Simulation summary

r²SCAN gives Hf$_6$Al$_3$CN$_2$ in C2/m, monoclinic a density of states within about 0.4 eV of the Fermi energy of 0.291 states/eV per atom. GGA-PBEsol predicts that hafnia (HfO$_2$) in Pbcn, orthorhombic has a volume of 12 Å^3/atom. As measured, HfO2 (P21/c) has a volume of 11.53 Å³/atom (diffraction). optPBE-vdW predicts that Bi$_2$Sb$_4$O$_8$S in P-1, triclinic has an E$_{form}$ of -1.3 eV per atom. HSE06 predicts that Sc2TiZnC in P4/mmm has a volume of 17 Å^3/atom. HSE06 predicts that VGe in P2$_1$3, cubic (remark: without LO-TO splitting) has an ω$_{max}$(Γ) of 344 cm^-1. r2SCAN+D3(BJ) predicts that Mg$_2$ZnI$_6$ in C2/m, monoclinic (remark: without LO-TO splitting) has an ω$_{max}$(Γ) of 253 cm^-1. SevenNet-0 (machine-learned potential) gives CdZnTe$_2$ in Cm, monoclinic an E$_{form}$ of -0.5 eV per atom. GGA-PBEsol gives Ti$_2$Pd$_3$ in C2/m, monoclinic an average distance between Pd and its 12 nearest neighbours of 2.763 Å. HSE06 predicts that LaLu$_3$O$_4$F$_4$ in Imm2, orthorhombic has a theoretical minimum direct energy gap of 4.165 eV. HSE06 predicts that RaCu$_2$Cl$_6$ in Immm, orthorhombic (remark: doubtful: it relaxed to a cell whose proportions differ from the given one's by over 8%; without LO-TO splitting) has an ω$_{max}$(Γ) of 365 cm^-1. r²SCAN predicts that In$_5$GaP$_5$As in P3m1, trigonal has an electron band mass of 0.08 m0. HSE06 predicts that RbAgMgCl4 in I4mm has a theoretical minimum direct energy gap of 4.461 eV and a hole eff. mass (directional harmonic avg.) of 2.419 m0. HSE12s gives Ti4CN2O in P2/m a density of states within about 0.2 eV of the Fermi energy of 0.309 states/eV per atom. r²SCAN gives Cu2HgS2SeSnTe in Cm a density of states within about 0.4 eV of the Fermi energy of 0.124 states/eV per atom, a highest Γ-point phonon frequency of the simulation cell of 300.1 cm^-1 and an excess enthalpy over a mechanical mixture of Cm Cu$_2$HgSnSe$_3$Te and Cm Cu$_2$HgSnS$_3$Te of 7.284 meV atom⁻¹. HSE06 gives Fe$_3$Co$_4$Ge in P4/mmm, tetragonal (under 8 GPa) a volume of 11 Å^3/atom. HSE06 gives NbRh in Pm-3m an E$_{form}$ of -0.2 eV per atom.